With DFT (PBEsol), we obtain for an ultrathin sheet of ordered InTe₀.₅Se₀.₂₅S₀.₂₅ an ionization potential (IP) of 5.6 eV.
With HSE06@PBE, we obtain for NaCsGeCl₆ [F-43m, cubic] (+1.6% biaxial strain parallel to (110), zero out-of-plane strain) a calculated bandgap energy of 2.8 eV.
Calculations on CsErSe4 [P4/nbm] with DFT (PBEsol) (remark: not the ground state) yield a D(E) averaged from about 0.4 eV below to about 0.4 eV above EF of 0.892 states/eV per atom, a spin polarization around the Fermi energy of -79.54 % and a maximum atom-resolved spin moment of 2.640 μ_B.
With WC, we obtain for Al₅Co₃ [Im-3m, cubic] a total magnetic moment per atom of 0.0 Bohr magnetons per atom.
Calculations on Cd4Zn2S5Te [P3m1] with PET-MAD-S 1.6+D3(BJ) (machine-learned potential) yield an E_f of -0.8 eV atom⁻¹.
Calculations on B2 ZrRu [Pm-3m, cubic] (P = 8 GPa) with WC yield a cell volume per atom of 16 Å^3/atom. Experimentally, ZrRu (Pm-3m) at ambient pressure has a volume of 17.21 Å³/atom (diffraction).
Calculations on ordered PtIn₁.₅Ga₀.₅ [P-4m2, tetragonal] with revPBE yield a cell volume per atom of 22 Å^3/atom.
Calculations on LiC [Immm] (+3% biaxial strain in the (010) plane) with DFT (PBEsol) yield a me* of 0.62 m_e.